With HSE06 hybrid DFT, we obtain for ScAgSe$_2$ in #113 a computed E$_g$^dir of 1.431 eV.
Calculations on Ni6SnSb in P-6m2 with DFT (PBEsol) yield an elastic modulus C$_{33}$ of 322.7 GPa, an elastic modulus C$_{44}$ of 58.41 GPa, a Poisson's ratio (Voigt–Reuss–Hill average) of 0.330, an isotropic aggregate V$_P$ of 5.415 km/s, a S-wave velocity of the polycrystalline material of 2.729 km/s and a Debye temperature from elastic wave velocities of 393.4 K.
With DFT (PBEsol), we obtain for WCoPt in Imm2 (+2% uniaxial strain along [010]) a computed band gap E$_g$ of 0.00 eV.
With DFT (PBEsol), we obtain for Ga$_2$Al$_2$N$_3$P in #8 (remark: without LO-TO splitting) a highest phonon wavenumber at q = 0 (without LO–TO splitting) of 658 cm^-1.
With PET-OMat-S (machine-learned potential), we obtain for GaAl$_2$AsSb$_2$ in #156 a bulk modulus K of 51 GPa.
With WC, we obtain for D019 MoIr$_3$ (+2.4% (11-20) biaxial strain, out-of-plane dimension fixed) an electronic density of states near the Fermi level (within about 0.2 eV) of 0.656 states/eV per atom.
Calculations on W$_2$MoGeC$_4$ in #156 with PET-OMat-S (machine-learned potential) yield a V/N of 12.8 Å³ per atom.
With HSE06 hybrid DFT, we obtain for TaTiWMo in P4mm a V/N of 16.2 Å³ per atom.
In experiments on ZrSiO4 (I41/a) at ambient pressure, a = 4.738, c = 10.506 Å. In experiments on ZrSiO4 (scheelite type, I41/a) at ambient pressure, the density is 5.19 g/cm³. Calculations on reidite (ZrSiO4) in I41/a (at 10 GPa) with r2SCAN meta-GGA yield a cell length a of 4.690 Å, a unit-cell edge length c of 10.36 Å, a ρ$_{calc}$ of 5.345 g/cc, a mean nearest-neighbour distance of 1.718 Å, a shortest Zr–neighbor distance in the first coordination shell of 2.130 Å and a longest Zr bond length in the first coordination shell of 2.229 Å.
Calculations on BaAlAu$_2$Ga in #119 (at the lattice parameters of BaMgAu$_2$Ga) with AM05 yield an electronic density of states near the Fermi level (within about 0.2 eV) of 0.582 states/eV per atom.
Calculations on SrPb$_3$S$_4$ in #166 ([1-100] axis strained uniaxially by +1%) with DFT (PBEsol) yield a V/N of 26.1 Å³ per atom.
As measured, unstrained LiO (P63/mmc) has an optical gap of 3.0 eV (powder, 295 K, UV/Vis diffuse reflectance). With PBEsol0, we obtain for LiO in #189 ([1-100] axis strained uniaxially by +2%) a computed E$_g$^dir of 5.767 eV.
With LAK, we obtain for Ag$_2$PbCl$_4$ in #12 (remark: doubtful: it includes the strain energy of another functional's geometry) a ΔE$_f$ of -1.11 eV atom⁻¹.
With PBEsol+DMFT, we obtain for ScCo$_2$Cd in #12 a largest long-lived d-shell local moment in the paramagnetic state of 0.434 μ_B, a maximum instantaneous local moment of a d shell of 1.425 μ_B and a mass enhancement m*/m of 1.784.
With r2SCAN meta-GGA, we obtain for CeCuOTe in #129 a maximum local spin moment of 0.921 μ_B.
Calculations on NiPd$_3$In$_2$ in #164 (at the lattice parameters of NiCu$_3$In$_2$) with PET-OMat-S (machine-learned potential) (remark: without LO-TO splitting) yield a highest phonon wavenumber at q = 0 (without LO–TO splitting) of 233 cm^-1.
Calculations on gamma-TaNO (biaxially strained by +2.4% in the (100) plane) with HSE06+BSE yield a refractive index at 589 nm including excitonic effects of 2.816.
Calculations on RhNbO$_4$ in #109 with r2SCAN meta-GGA yield a lowest q = 0 optical phonon frequency ν$_{opt}$ (minus sign if imaginary) of 116.4 cm^-1, an average lattice thermal conductivity at 300 K of 11.62 W m⁻¹ K⁻¹, a κ$_{lat}$ ⊥ c at 300 K of 11.92 W m⁻¹ K⁻¹, a κ$_{ph}$ ∥ c at 300 K of 11.03 W m⁻¹ K⁻¹ and a directionally averaged lattice thermal conductivity at 300 K without isotope scattering of 11.63 W m⁻¹ K⁻¹.
With DFT (PBEsol), we obtain for YSeF in #186 (at the lattice parameters of BiSeF) (remark: without LO-TO splitting) a highest phonon wavenumber at q = 0 (without LO–TO splitting) of 279 cm^-1.
With r2SCAN+rVV10+SOC, we obtain for PbCdS$_2$ in #38 a V/N of 23.6 Å³ per atom.
With RPA@r2SCAN, we obtain for OsOBr$_2$ in #71 a ΔE$_f$ of -0.55 eV atom⁻¹.
With PBE0, we obtain for ordered Cs$_{0.5}$Rb$_{0.5}$PF$_4$ in #5 (at the lattice parameters of CsRbAs$_2$F$_8$) a computed band gap E$_g$ of 6.92 eV.
With rMS-RPBEl, we obtain for NbVF$_6$ in #139 a total magnetic moment per atom of 0.00 Bohr magnetons per atom.
Calculations on alpha-quartz SiO$_2$ in #154 (biaxially strained by +1% in the (0001) plane) with SCAN+rVV10 yield an energy difference ΔE with respect to the unstrained lattice of 0.382 meV atom⁻¹ and an average in-plane stress (σ$_{xx}$ + σ$_{yy}$)/2 (tensile > 0) of 0.841 GPa.
With MEAM (force field), we obtain for MnFe2Co in I4/mmm (remark: without LO-TO splitting) a highest phonon wavenumber at q = 0 (without LO–TO splitting) of 256 cm^-1.
Calculations on ScInSb$_2$S$_6$ in #160 (biaxially strained by +3% in the (0001) plane) with GW (G0W0 from PBEsol) yield a computed E$_g$^dir of 1.021 eV.
With r2SCAN meta-GGA, we obtain for NaBiHf$_2$O$_6$ in #146 ([11-20] axis strained uniaxially by +2%) a low-frequency dielectric constant of 33.1.
Calculations on chalcopyrite CuGaTe$_2$ ([100] axis strained uniaxially by +1%) with r2SCAN meta-GGA yield an energy difference ΔE with respect to the unstrained lattice of 0.420 meV atom⁻¹ and a uniaxial stress σ (positive in tension) of 0.499 GPa.
Calculations on YSbO$_4$ in #88 with MACE-MPA-0 (machine-learned potential) yield a V/N of 13.0 Å³ per atom.
With HSE06 hybrid DFT, we obtain for eta-AuSn$_4$ in #68 (+3% strain along the [100] axis, no transverse cell relaxation) (remark: doubtful) an energy difference ΔE with respect to the unstrained lattice of 6.295 meV atom⁻¹.
Experiment gives unstrained ZnTe (F-43m) a band gap of 2.39 eV (2 K). With HSE06 hybrid DFT, we obtain for ZnTe in #216 (+2.25% (111) biaxial strain, out-of-plane dimension fixed) a computed E$_g$^dir of 1.919 eV.
With HSE06 hybrid DFT, we obtain for CuRh2Zn in I-4m2 a V/N of 13.3 Å³ per atom.